DFT results

TiTaW2Mo4 (P4/mmm, No. 123), biaxially strained by +1.5% in the (001) plane
functional: PBEsol
lattice constant a: 4.523 Å
c-axis lattice parameter: 6.226 Å
theoretical density: 12.78 g/cm^3
mean distance to the closest neighbouring atom: 2.743 Å
distance from molybdenum to the closest atom in its first coordination shell: 2.740 Å
longest Mo bond length in the first coordination shell: 2.750 Å

SnGeSiN4 (Pm, No. 6), uniaxially strained by -0.5% along [100]
functional: PBEsol
lattice constant a: 7.908 Å
b: 3.125 Å
c-axis lattice parameter: 8.109 Å
theoretical density: 5.148 g/cm^3
mean distance to the closest neighbouring atom: 1.828 Å
distance from germanium to the closest atom in its first coordination shell: 1.814 Å

Si2GeSn (P3m1, No. 156)
functional: PBEsol
lattice constant a: 4.061 Å
c-axis lattice parameter: 6.723 Å
theoretical density: 4.281 g/cm^3
mean distance to the closest neighbouring atom: 2.429 Å
distance from germanium to the closest atom in its first coordination shell: 2.462 Å
longest Ge bond length in the first coordination shell: 2.645 Å

Cu3AsS4 (Pmn21, No. 31), biaxially strained by +0.5% in the (001) plane
functional: PBE
lattice constant a: 7.501 Å
b: 6.506 Å
c-axis lattice parameter: 6.166 Å
theoretical density: 4.347 g/cm^3
mean distance to the closest neighbouring atom: 2.291 Å
distance from arsenic to the closest atom in its first coordination shell: 2.289 Å
expt.: Cu3AsS4 (Pmn21): a = 7.413, b = 6.44, c = 6.158 Å (diffraction, on the paper's own axes); unstrained Cu3AsS4 (enargite, Pmn21): density 4.4 g/cm³ (mineral, specific gravity)

Ag2CuGe (P3m1, No. 156), external pressure of 5 GPa
functional: PBE
lattice constant a: 2.879 Å
c-axis lattice parameter: 8.790 Å
theoretical density: 9.264 g/cm^3
mean distance to the closest neighbouring atom: 2.672 Å

PtAgCuAl (Pmmm, No. 47)
functional: r2SCAN
lattice constant a: 3.554 Å
b: 3.899 Å
c-axis lattice parameter: 4.158 Å
theoretical density: 11.34 g/cm^3
mean distance to the closest neighbouring atom: 2.638 Å
distance from platinum to the closest atom in its first coordination shell: 2.638 Å

InAlO3 (P63/mmc, No. 194), external pressure of 3 GPa
functional: PBEsol
lattice constant a: 3.240 Å
c-axis lattice parameter: 11.85 Å
theoretical density: 5.853 g/cm^3
mean distance to the closest neighbouring atom: 1.931 Å
distance from aluminum to the closest atom in its first coordination shell: 1.870 Å
longest Al bond length in the first coordination shell: 1.874 Å

PdIr3GeSi (Pmma, No. 51), external pressure of 6 GPa
functional: PBE
lattice constant a: 5.452 Å
b: 3.883 Å
c-axis lattice parameter: 8.060 Å
theoretical density: 15.26 g/cm^3
mean distance to the closest neighbouring atom: 2.485 Å
distance from germanium to the closest atom in its first coordination shell: 2.458 Å